DFT results

PET-OMat-S+D3(BJ) (machine-learned potential) gives ordered WS₀.₂₅Se₁.₅Te₀.₂₅ [Cm, no. 8] ((100) plane strained biaxially by -2.25%) an E(ε) − E(0) of 14.25 meV per atom and an average in-plane stress (tensile positive) of -5.186 GPa.

HSE03 gives LaSi2TaO8 [I-4m2] a calculated minimum vertical band gap of 4.561 eV.

r2SCAN meta-GGA predicts that Hf3Zr3C2N2 [Pm] has a cell volume per atom of 14.7 Å^3/atom.

HSE06@PBE gives an ultrathin sheet of ordered Hf₀.₅Zr₀.₅SSe a calculated minimum vertical band gap of 1.638 eV.

DFT (PBEsol) gives a sheet of SnZrSe4 a work function of 5.83 eV.

DFT (PBE) gives InLi₇O₄ [C2/m, no. 12] a conduction-band effective mass of 0.65 m_e.

DFT (PBEsol) predicts that ordered In₀.₂₅Al₀.₇₅As [Amm2, no. 38] has a ΔHf of -0.36 eV/atom.

DFT (PBE) predicts that ordered Sn₀.₂Si₀.₈C [Imm2, no. 44] ((001) plane strained biaxially by -3%) (remark: doubtful) has an E(ε) − E(0) of 25.99 meV per atom.

PBE+D3(BJ) predicts that Li₄NH [I4₁/a, no. 88] has a cell volume per atom of 9.1 Å^3/atom. When Li4NH (I41/a) is measured, the volume is 9.79 Å³/atom (293 K, diffraction).

SCAN gives ordered InP₀.₂Sb₀.₈ [R3m, no. 160] (remark: doubtful: it includes the strain energy of another functional's geometry) a ΔHf of -0.16 eV/atom.

DFT (PBEsol) predicts that VTiTaC3 [I4mm] (-0.8% biaxial strain in the (001) plane) has a unit cell dimension a of 3.024 Å, a unit-cell edge length c of 12.90 Å, a mass per unit volume of 8.889 g/cc, an average distance from each atom to its closest neighbor of 2.086 Å, a min. Ti–1NN distance of 2.076 Å and a longest Ti bond length in the first coordination shell of 2.223 Å.

DFT (PBE) gives SiZr3O8 [P-4m2] a cell volume per atom of 11.0 Å^3/atom.

EAM (force field) predicts that TiAl [P-6m2, no. 187] ((0001) biaxial strain, ε∥ = -3%, ε⊥ = 0) (remark: without LO-TO splitting) has a highest-frequency Γ mode without LO–TO splitting of 303 cm^-1.

DFT (PBEsol) gives CdZn₂Te₃ [Cm, no. 8] (Cm atomic arrangement with 39% mixed pairs) a calculated bandgap energy of 0.78 eV.

DFT (PBEsol) predicts that AlB4P5 [R3m] has a density of states N(E) averaged over approximately EF ± 0.2 eV of 0.121 states/eV per atom.

DFT-LDA predicts that NbPBr [P-6m2] has a cell volume per atom of 19.0 Å^3/atom.

r2SCAN meta-GGA predicts that MgSiP₂O₈ [Amm2, no. 38] has a harmonic average of the effective mass of holes over crystal directions of 2.406 m_e.

DFT (PBEsol) gives PbGeCSi [Pm] (+1.5% biaxial strain in the (001) plane) (remark: doubtful) a density of states N(E) averaged over approximately EF ± 0.2 eV of 0.226 states/eV per atom.

PET-OMat-S (machine-learned potential) gives NbIrAl₂ [I-4m2, no. 119] (remark: without LO-TO splitting) a highest-frequency Γ mode without LO–TO splitting of 343 cm^-1.

MS2 gives ordered In₀.₅Al₀.₅P₀.₅As₀.₅ [Pmm2, no. 25] (uniaxially strained by -2% along [100]) a conduction-band effective mass of 0.30 m_e.

rev-vdW-DF2 predicts that cubic GeSe has a cell volume per atom of 22.4 Å^3/atom. Experiment gives GeSe (Pnma) a volume of 22.57 Å³/atom (diffraction).

WC gives Au₂V₃S₆Te [P-62m, no. 189] (in the unit cell of Ag₂V₃S₆Te) (remark: doubtful: the average over energy may be far from the value at the Fermi level itself, and can even change the other way) a density of states N(E) averaged over approximately EF ± 0.4 eV of 0.448 states/eV per atom.

DFT (PBE) gives LiFeHf₂O₆ [R3, no. 146] a cell volume per atom of 11.7 Å^3/atom.

PET-OMat-S (machine-learned potential) predicts that Ni₂AgCu₃ [Pm, no. 6] ((001) biaxial strain, ε∥ = +2.4%, ε⊥ = 0) has an E(ε) − E(0) of 14.47 meV per atom and an average in-plane stress (tensile positive) of 7.282 GPa.